Calculated properties

MnCoPtNi in Pmmm, +1.5% biaxial strain in the (001) plane; DFT (r2SCAN); lattice constant a: 3.595 Å; lattice constant b: 3.798 Å; lattice constant c: 3.822 Å; density: 11.70 g/cm³; mean distance to the nearest neighbour: 2.615 Å; shortest distance from Co to its first shell of neighbours: 2.615 Å
Rb<sub>3</sub>LaCl<sub>6</sub> in R-3; hybrid DFT (HSE06); calculated smallest direct gap: 6.600 eV
L12 VRh<sub>3</sub>, -1.2% uniaxial strain along [001]; MS1; volume: 13 Å³/atom; vs experimental value: unstrained VRh3 (Pm-3m): volume = 13.66 Å³/atom (diffraction)
Ti<sub>3</sub>In in Pm-3m; r2SCAN-L (remark: doubtful); mean Fermi velocity: 1.876 10⁵ m/s
B19 TiNi in Pmma; DFT (LDA); density of states within about 0.4 eV of the Fermi level: 1.109 states/eV per atom
B27 titanium monosilicide; optB86b-vdW; volume: 15 Å³/atom
CsCl-type AuMg, +1.5% biaxial strain in the (001) plane; HSE12+SOC; density of states within about 0.2 eV of the Fermi level: 0.240 states/eV per atom; mean Fermi velocity: 15.43 10⁵ m/s
InSH in P-6m2, on the lattice of ScSH; DFT (LDA); calculated band gap: 0.0 eV
SnGeO4 in Pmn21; DD-RSH-CAM; calculated band gap: 4.5 eV
ZnLaPt2Al2 in P-3m1; hybrid DFT (HSE06); density of states within about 0.2 eV of the Fermi level: 0.348 states/eV per atom
GaS in R-3m, +1.12% shear strain between [1-100] and [0001]; N12-SX; calculated smallest direct gap: 2.773 eV; vs experimental value: GaS (3-layer polytype, R-3m): band gap = 2.55 eV (film, room-temperature photoluminescence)
MgCdGe<sub>2</sub>As<sub>4</sub> in I-4, at 2 GPa; DFT-PBEsol; lowest optical phonon at the zone centre (negative if imaginary): 44.04 cm⁻¹
Mg<sub>4</sub>ZrSnO<sub>8</sub> in P2/m; MACE-MPA-0 (machine-learned potential); transverse speed of sound in a polycrystal: 4.100 km/s; elastic Debye temperature: 597.5 K
MgCdHg2Se4 in I-42m, +1.6% uniaxial strain along [100]; PBE0; calculated band gap: 1.7 eV
Hf<sub>3</sub>TiC<sub>2</sub>N<sub>2</sub> in Pmm2; DFT (r2SCAN); density: 11.39 g/cm³; mean distance to the nearest neighbour: 2.233 Å; lattice constant a: 3.209 Å; lattice constant b: 4.492 Å; lattice constant c: 6.424 Å; mean distance from the Ti site to its 6 nearest neighbours: 2.260 Å
CdMgSeTe in I212121; r2SCAN+D3(BJ)-ATM; hole mass (harmonic mean over directions): 0.387 m_e